{"compound": "Cu2HgPbS4", "space_group": "I-42m", "system": "at 4 GPa", "method": "WC", "average DOS within approximately ±0.2 eV of the Fermi level [states/eV per atom]": 0.213}
{"compound": "BaCuP", "space_group": "P-6m2", "method": "r²SCAN", "mean atomic volume [Å3/atom]": 23.2}
{"compound": "PdPt7In4", "space_group": "P-1", "method": "HSE06", "heat of formation [eV/atom]": -0.60}
{"compound": "SrSi2", "space_group": "P-3m1", "method": "PBEsol", "incompressibility [GPa]": 59, "experiment": "SrSi2 (SrSi2 type, P4332): bulk modulus = 50.3 GPa"}
{"compound": "Zr4CN3", "space_group": "Pm-3m", "method": "PBEsol", "remark": "without LO-TO splitting", "top zone-centre optical mode [cm⁻¹]": 543}
{"compound": "2H-CuAlO2", "space_group": "P63/mmc", "system": "+0.8% biaxial strain in the (10-10) plane", "method": "MACE-MPA-0 (machine-learned potential)", "mean atomic volume [Å3/atom]": 10.4, "experiment": "unstrained CuAlO2 (P63/mmc): volume = 9.99 Å³/atom (diffraction)"}
{"compound": "AlH3", "space_group": "R-3c", "method": "PBEsol", "shear modulus (VRH average) [GPa]": 47.77, "E_VRH [GPa]": 101.3, "C11 [GPa]": 88.28, "C12 [GPa]": -8.88, "C13 [GPa]": 19.77, "C33 [GPa]": 124.2}
{"compound": "LaCu2BiO2Se2", "space_group": "P4mm", "system": "+1.5% biaxial strain in the (100) plane, other dimensions held", "method": "MACE-MPA-0 (machine-learned potential)", "E_strained − E_unstrained [meV/atom]": 3.828, "direction-averaged in-plane stress σip (positive for tension) [GPa]": 2.146}
{"compound": "Ruddlesden-Popper Ba2SnO4", "space_group": "I4/mmm", "system": "+4.5% uniaxial strain along [100], other dimensions held", "method": "GW (G0W0 from HSE06)", "theoretical Eg^dir [eV]": 4.968}
{"compound": "Mo6CuAl", "space_group": "Pm-3", "method": "r2SCAN+SOC", "mean atomic volume [Å3/atom]": 14.9}
{"compound": "Sr2PdGe", "space_group": "Amm2", "system": "in the Ba2PdGe lattice", "method": "r²SCAN", "electrical resistivity at 300 K [micro-ohm cm]": 113.4}
{"compound": "PtPdTe3S", "space_group": "P3m1", "method": "HSE06+D3(BJ)", "average DOS within approximately ±0.2 eV of the Fermi level [states/eV per atom]": 0.296}
{"compound": "In3VSe4", "space_group": "I-43m", "method": "r2SCAN+SOC", "mean atomic volume [Å3/atom]": 28.2}
{"compound": "BaAu2SiTe3Se", "space_group": "P1", "method": "WC", "theoretical VBM–CBM gap [eV]": 0.78}
{"compound": "BaPbS2", "space_group": "R-3m", "method": "PBEsol", "maximum zone-centre vibrational frequency of the computational cell [cm⁻¹]": 231.8}
{"compound": "In5P2As2Sb", "space_group": "I-4m2", "method": "PBEsol", "mean atomic volume [Å3/atom]": 28.3}